Computed values

With AM05, we obtain for CsCl-type CoSi (Pm-3m) a magnetization M of 0.20 μB per atom.
Calculations on V<sub>2</sub>GaYO<sub>8</sub> (I-4) with r²SCAN+D3(BJ)-ATM (remark: without LO-TO splitting) yield a highest phonon wavenumber at q = 0 (without LO–TO splitting) of 858 cm^-1.
With r²SCAN, we obtain for AuCa<sub>2</sub>O<sub>2</sub>Br (R-3m) (-1.5% biaxial strain parallel to (0001)) an a of 3.740 Å, a lattice parameter c of 28.87 Å, a mass density of 5.541 g/cc, an average distance from each atom to its closest neighbor of 2.269 Å, a shortest O nearest-neighbour distance of 2.015 Å and a longest center-to-vertex distance in the O coordination polyhedron of 2.235 Å.
Calculations on Pb<sub>4</sub>SSe<sub>2</sub>Te (P4/mmm) (+1% biaxial strain parallel to (001)) with r²SCAN yield a lowest optical-branch frequency at the BZ center (negative for an imaginary mode) of -79.80 cm^-1.
With vdW-DF-cx, we obtain for IrCuK<sub>2</sub>H<sub>6</sub> (P-3m1) a m<sub>e</sub>* of 0.72 mₑ.
With PET-OMat-S (machine-learned potential), we obtain for Al<sub>3</sub>PtZr<sub>2</sub> (Cmmm) (remark: without LO-TO splitting) a highest phonon wavenumber at q = 0 (without LO–TO splitting) of 312 cm^-1.
Calculations on Al<sub>3</sub>Ga<sub>5</sub>TeSe<sub>7</sub> (P3m1) (-0.75% biaxial strain parallel to (0001)) with HSE06+D3(BJ) yield a calculated minimum direct band gap of 1.510 eV, an E(ε) − E(0) of 1.074 meV per atom and an average in-plane stress (tensile positive) of -0.958 GPa.
Calculations on InLaSeS (Pm) with r²SCAN+D3(BJ) yield a calculated minimum direct band gap of 1.223 eV.
Calculations on PtNiPd<sub>8</sub> (Cmmm) with PET-OMat-S (machine-learned potential) yield a cell volume per atom of 14.9 Å³/atom.
Calculations on BaZnOS (P63mc) with r²SCAN+D3(BJ)-ATM yield an E<sub>f</sub> of -2.04 eV per atom.
With HSE, we obtain for In<sub>2</sub>Pd (Fm-3m) a B<sub>0</sub> of 86 GPa.
Calculations on Hg<sub>2</sub>Ca (Imma) with HSE (remark: doubtful) yield a cell volume per atom of 25.8 Å³/atom.
Calculations on Al<sub>2</sub>Zr (P6/mmm) with AM05 yield a calculated band gap E<sub>g</sub> of 0.00 eV. In the lab, Al2Zr (P63/mmc) shows a band gap of 0 eV (a metal, no gap).
With GGA-PBEsol, we obtain for Ir<sub>3</sub>CoSb<sub>4</sub>Te<sub>4</sub> (R3) (remark: without LO-TO splitting) a highest phonon wavenumber at q = 0 (without LO–TO splitting) of 238 cm^-1.
With r²SCAN, we obtain for half-Heusler NbIrGe (F-43m) a calculated band gap E<sub>g</sub> of 0.87 eV.
With r²SCAN, we obtain for LuZr3In2 (P-3m1) a cell volume per atom of 23.2 Å³/atom.
Calculations on TiSiO<sub>4</sub> (Pmc2<sub>1</sub>) with MACE-MPA-0+D3(BJ) (machine-learned potential) yield a lowest optical-branch frequency at the BZ center (negative for an imaginary mode) of 96.28 cm^-1.
Calculations on InY<sub>2</sub>O (R-3m) with AM05 (remark: doubtful: it includes the strain energy of another functional's geometry) yield an E<sub>f</sub> of -1.64 eV per atom.
With DFT-LDA, we obtain for AlGeTe3 (P-31m) a m<sub>e</sub>* of 0.36 mₑ.
Calculations on Ga<sub>4</sub>InMgS<sub>8</sub> (F-43m) (uniaxial strain ∥ [111]: -3%, transverse dimensions constant) with GGA-PBEsol (remark: without LO-TO splitting) yield a highest phonon wavenumber at q = 0 (without LO–TO splitting) of 391 cm^-1.
Calculations on Zn<sub>2</sub>MgS<sub>3</sub> (P3m1) (ε<sub>biax</sub> = +1% in the (0001) plane, all other strains zero) with DD-r²SCANH yield a calculated minimum direct band gap of 4.073 eV.
With rVV10, we obtain for Pt<sub>2</sub>PdTe<sub>3</sub>Se<sub>3</sub> (R3) an E<sub>f</sub> of -0.32 eV per atom.
With PET-OMat-S+D3(BJ) (machine-learned potential), we obtain for Zn<sub>2</sub>MgCl<sub>6</sub> (C2/m) (remark: without LO-TO splitting) a highest phonon wavenumber at q = 0 (without LO–TO splitting) of 331 cm^-1.
With r²SCANh, we obtain for KAgSe (P4/nmm) a cell volume per atom of 26.0 Å³/atom. In the lab, it shows a volume of 25.84 Å³/atom (diffraction).